DFT results

Ge2CO2 (I-4m2), sheet, layer count 5; HSE06@PBE; calculated smallest direct gap: 2.797 eV
WV2MoO10 (P-4); PBEsol; formation energy: -2.20 eV per atom
orthorhombic ZnGeN2 (Pna21); PBEsol; calculated smallest direct gap: 1.666 eV; vs observed: band gap 3.2 eV (powder, diffuse reflectance at room temperature)
FeAsS (P21/c), Se_As defect, 1/12 substitution; PBEsol; largest spin moment on one atom: 0.174 μB
ordered Ga0.25Al0.75As0.75Sb0.25 (Cm), (010) face, thickness t = 4.1 Å; PBE+D3(BJ); electron affinity: 3.53 eV
AuCd3 (Pm-3m); rev-vdW-DF2; density of states within about 0.4 eV of the Fermi level: 0.278 states/eV per atom
NaMgAs (P4/nmm), Ge_As defect, 1/8 substitution; PBEsol (remark: doubtful: it includes the strain energy of another functional's geometry); substitution energy: 1.82 eV
Rb2ClBr (P4/mmm); PBE0@PBE; calculated band gap: 5.99 eV
PdNiGeSi (Pmc21); PET-OMat-S (machine-learned potential) (remark: without LO-TO splitting); highest zone-center phonon: 336 cm⁻¹
AgCl (P63mc), (10-10) surface, 14.5 Å film; RPBE+D3; electron affinity: 4.71 eV; vs observed: AgCl (Fm-3m): electron affinity 3 eV
VNbC2 (P-6m2), (11-20) face, thickness t = 8.8 Å; PBE (remark: doubtful: it includes the strain energy of another functional's geometry); surface energy: 2.41 J/m²
Ga2Al4PAs5 (P3m1), Si_As defect (site 5 of 5), 1/15 substitution; PBE (remark: doubtful: it includes the strain energy of another functional's geometry); substitution energy: 2.10 eV
Si4GeC3 (P3m1); PBEsol; formation energy: 0.06 eV per atom
TaNb2C3 (P-3m1), (10-10) surface, 8.2 Å film; PBE; mean distance to the nearest neighbour: 2.093 Å; distance between the film's outermost nuclei: 7.013 Å; shortest distance between two atoms: 2.019 Å
NiCuAl2 (P4/mmm), (110) surface, 8.2 Å film; LDA; surface energy: 1.61 J/m²
rock-salt CdS, (110) face, thickness t = 13.4 Å; PBE (remark: doubtful: it includes the strain energy of another functional's geometry); surface energy: 0.57 J/m²
BaIn2SiGe (I4mm); r2SCAN; density of states within about 0.4 eV of the Fermi level: 0.349 states/eV per atom
GaAlNP (R3m), (11-20) surface, 3.5 Å film; PBE; surface energy: 0.38 J/m²
Ge2PBr (Pmn21), sheet, 1-layer; PBE; ionization energy: 5.47 eV
Hf3Zr2Sn (Pmm2); PBEsol; lattice constant a: 3.181 Å; lattice constant b: 15.16 Å; lattice constant c: 5.389 Å
NaAgSe (P4/nmm); HSE06; calculated widest gap near the Fermi level: 1.052 eV; calculated gap between filled and empty levels: 1.052 eV
ScGaN2 (P3m1), (11-20) surface, 8.4 Å film; PW91; electron affinity: 2.57 eV
InGaAlAs3 (Imm2), (100) face, thickness t = 8.3 Å; TPSS; ionization energy: 5.02 eV
VPtNi (Imm2); PBE; lattice constant a: 2.687 Å; lattice constant b: 3.660 Å; lattice constant c: 8.020 Å; density: 12.83 g/cm³; mean distance to the nearest neighbour: 2.607 Å; shortest distance between two atoms: 2.596 Å